Calculated properties

zinc-blende boron nitride, under biaxial strain of +1% in the (111) plane, other dimensions fixed
functional: BLYP+D3(BJ)
strain energy: 3.942 meV atom⁻¹
mean biaxial stress (tension positive): 10.18 GPa

tetragonal ScRhPt₂ (space group P4/mmm), uniaxially strained by +2% along [100], zero transverse strain
functional: HISS
near-Fermi-level density of states (DOS, window half-width ≈ 0.2 eV): 0.560 states/eV per atom
mean carrier speed at the Fermi energy: 5.914 10⁵ m/s
strain energy: 6.167 meV atom⁻¹
axial stress under uniaxial loading (tensile positive): 6.388 GPa

Nb3WO6 (space group R3)
functional: LDA
remark: doubtful: it includes the strain energy of another functional's geometry
formation energy per atom: -2.40 eV atom⁻¹

tetragonal Cd₂SeTe (space group P4̄m2)
functional: r²SCAN+D3(BJ)-ATM
remark: doubtful
static dielectric constant: 10.4

hexagonal Zr₆Ge₂Al (space group P6̄2m)
functional: HSE06
near-Fermi-level density of states (DOS, window half-width ≈ 0.2 eV): 0.655 states/eV per atom

rutile stannic oxide, under uniaxial strain of +0.8% in the [110] direction
functional: LAK
volume per atom: 12.3 A^3/atom
measured: unstrained SnO2 (P42/mnm): volume = 11.91 Å³/atom (diffraction)

orthorhombic MoAu₅ (space group Cmmm)
functional: PBEsol
remark: not the ground state
calculated bandgap: 0.00 eV

orthorhombic TaMoPd₂ (space group Cmmm)
functional: r2SCAN
formation energy per atom: -0.15 eV atom⁻¹

NiCoO2 (space group R-3m), on the lattice of PtCoO2
functional: PBEsol+SOC
net magnetic moment μ: 0.16 μB/atom

monoclinic MgB₂SeS₃ (space group Cm), biaxially strained by +2.25% in the (100) plane
functional: optPBE-vdW
remark: without LO-TO splitting
highest optical phonon frequency at Γ: 725 cm^-1

Zn2HgSbI3 (space group Pm)
functional: PET-OMAD-S (machine-learned potential)
lowest optical phonon frequency at Γ (imaginary shown as negative): 21.89 cm^-1

TiIr2In (space group I4/mmm)
functional: HISS
near-Fermi-level density of states (DOS, window half-width ≈ 0.2 eV): 0.203 states/eV per atom
mean carrier speed at the Fermi energy: 9.268 10⁵ m/s

B20 CrGe (space group P213)
functional: PBEsol
near-Fermi-level density of states (DOS, window half-width ≈ 0.2 eV): 0.977 states/eV per atom
spin polarisation of the electronic states near the Fermi level: 28.12 %
largest on-site spin moment: 0.741 Bohr magnetons

cubic CdMgPtSb (space group F4̄3m)
functional: PBEsol
formation energy per atom: -0.14 eV atom⁻¹

orthorhombic Ag₂SbS₃ (space group Imm2)
functional: LDA
compression modulus: 44 GPa

tetragonal CuAg (space group I4₁/amd)
functional: r²SCAN+SOC
volume per atom: 14.4 A^3/atom